{"compound": "Li₂PbSnS₂Se₂", "space_group": "C2", "method": "WC", "remark": "doubtful: it includes the strain energy of another functional's geometry", "formation energy [eV/atom]": -0.77}
{"compound": "akimotoite (MgSiO3)", "space_group": "R-3", "system": "+2.25% shear strain between [11-20] and [0001]", "method": "HSE06", "theoretical smallest direct gap [eV]": 8.291, "energy relative to the unstrained cell [meV/atom]": 1.466, "shear stress [GPa]": 2.392, "lab value": "unstrained MgSiO3 (enstatite, Pbca): band gap = 8.8 eV (300 K, normal-incidence specular reflectance)"}
{"compound": "ZrNi₂Si₂ (zirconium nickel silicide)", "space_group": "I4/mmm", "system": "-1.2% biaxial strain in the (001) plane", "method": "r²SCAN", "volume [Å³/atom]": 13.4, "lab value": "unstrained ZrNi2Si2 (I4/mmm): volume = 13.61 Å³/atom (diffraction)"}
{"compound": "ordered Mg₀.₂₅Zn₀.₇₅S₀.₅Te₀.₅", "space_group": "Amm2", "method": "SCAN+rVV10", "electron effective mass [m_e]": 0.17}
{"compound": "KBiTe₂ (potassium bismuth telluride)", "space_group": "R3m", "method": "r²SCAN", "formation energy [eV/atom]": -0.72}
{"compound": "TiPtCu4", "space_group": "F-43m", "system": "+4.5% shear strain between [110] and [001]", "method": "PET-OMat-S (machine-learned potential)", "remark": "without LO-TO splitting", "highest zone-center phonon [cm-1]": 379}
{"compound": "VFe₄AlSi₂ (vanadium iron aluminum silicide)", "space_group": "R3̄m", "method": "HISS", "elastic constant C33 [GPa]": 578.9, "elastic constant C44 [GPa]": 211.4, "Poisson's ratio (Hill average)": 0.206, "longitudinal speed of sound in a polycrystal [km/s]": 8.958, "transverse speed of sound in a polycrystal [km/s]": 5.454, "elastic Debye temperature [K]": 823.7}
{"compound": "CdZn₂S₃ (cadmium zinc sulfide)", "space_group": "Cc", "method": "PBEsol", "theoretical band gap [eV]": 1.62}
{"compound": "AcLaTl2Se2S2", "space_group": "P2/m", "system": "+2.25% shear strain between [010] and [100]", "method": "HSE12", "theoretical smallest direct gap [eV]": 2.928}
{"compound": "Zn₃S₂Te", "space_group": "I4̄m2", "system": "+3.6% biaxial strain in the (001) plane", "method": "PBEsol", "energy relative to the unstrained cell [meV/atom]": 12.49, "mean in-plane stress, positive in tension [GPa]": 2.648}
{"compound": "ordered Ba₀.₅Sr₀.₅Ag₂GeSi", "space_group": "Amm2", "method": "PET-OMAD-S (machine-learned potential)", "volume [Å³/atom]": 20.9}
{"compound": "intermetallic Nb₂Ga", "space_group": "I4/mmm", "method": "WC", "volume [Å³/atom]": 16.8}
{"compound": "Ba4Hf3O10", "space_group": "I4/mmm", "system": "+2.25% shear strain between [100] and [001]", "method": "PET-OMat-S (machine-learned potential)", "lowest optical phonon at the zone centre (negative if imaginary) [cm⁻¹]": 52.48}
{"compound": "intermetallic ScZrZn", "space_group": "P4/nmm", "system": "on the lattice of ScZrAl", "method": "r2SCAN+D3(BJ)-ATM", "density of states within about 0.2 eV of the Fermi level [states/eV per atom]": 1.060}
{"compound": "Mg₆S₅Se", "space_group": "C2/m", "method": "PBEsol", "formation energy [eV/atom]": -1.45}
{"compound": "MgCd3O4", "space_group": "I4/mmm", "method": "HSE06", "remark": "doubtful: it includes the strain energy of another functional's geometry", "formation energy [eV/atom]": -1.43}
{"compound": "Ni4GaGe3", "space_group": "Im-3m", "method": "LDA", "density of states within about 0.2 eV of the Fermi level [states/eV per atom]": 0.432}
{"compound": "HfV₃C₄ (hafnium vanadium carbide)", "space_group": "Pmm2", "method": "r²SCAN", "volume [Å³/atom]": 12.3}
{"compound": "ScAuGe (scandium gold germanide)", "space_group": "P6₃mc", "method": "LDA (VWN)", "density of states within about 0.2 eV of the Fermi level [states/eV per atom]": 0.317}
{"compound": "Cd5S2Se2Te", "space_group": "Imm2", "method": "PBEsol", "remark": "doubtful", "hole mass (harmonic mean over directions) [m_e]": 0.170}
{"compound": "Ta₂Se₃ (tantalum selenide)", "space_group": "P2₁/m", "system": "+2.4% biaxial strain in the (100) plane, other dimensions held", "method": "HSE12s+SOC", "theoretical band gap [eV]": 0.00}
{"compound": "Mg₂NF", "space_group": "R3̄m", "method": "r²SCAN", "theoretical band gap [eV]": 1.32}
{"compound": "ordered In₀.₇₅Al₀.₂₅P₀.₅Sb₀.₅", "space_group": "Pmm2", "system": "on the lattice of In3AlAs2Sb2", "method": "PBEsol", "lowest optical phonon at the zone centre (negative if imaginary) [cm⁻¹]": 38.07}
{"compound": "AsP₇", "space_group": "P1", "method": "r2SCAN+D3(BJ)", "density [g/cm³]": 3.034, "mean distance to the nearest neighbour [Å]": 2.226, "lattice constant a [Å]": 5.585, "lattice constant b [Å]": 5.585, "lattice constant c [Å]": 5.597, "mean distance from P to its 3 nearest neighbours [Å]": 2.241}
{"compound": "Na₂HfCl₂Br₄", "space_group": "C2/m", "system": "on the lattice of In2HfCl2Br4", "method": "rev-vdW-DF2", "theoretical band gap [eV]": 3.14}
{"compound": "MoNi2", "space_group": "Fd-3m", "method": "PBEsol", "formation energy [eV/atom]": -0.03}
{"compound": "intermetallic MnNiIrSn", "space_group": "Pmmm", "method": "WC", "theoretical band gap [eV]": 0.00}
{"compound": "low cristobalite (SiO₂)", "method": "DD-PBE0", "theoretical band gap [eV]": 10.16, "lab value": "SiO2 (amorphous, fused silica): band gap = 8.9 eV"}
{"compound": "Rh2Ni3", "space_group": "I4/mmm", "method": "PET-OMat-S (machine-learned potential)", "shear modulus (Hill average) [GPa]": 92.67, "Young's modulus (Hill average) [GPa]": 242.4, "elastic constant C11 [GPa]": 347.4, "elastic constant C12 [GPa]": 127.5, "elastic constant C13 [GPa]": 177.8, "elastic constant C33 [GPa]": 243.9}
{"compound": "NbCoGe (niobium cobalt germanide)", "space_group": "P6₃mc", "method": "HSE06", "bulk modulus [GPa]": 194}
{"compound": "Li₂SrBr₄ (lithium strontium bromide)", "space_group": "C2/m", "method": "PBEsol", "volume [Å³/atom]": 30.0}
{"compound": "Al2NP", "space_group": "Pmn21", "method": "PBEsol", "formation energy [eV/atom]": -0.79}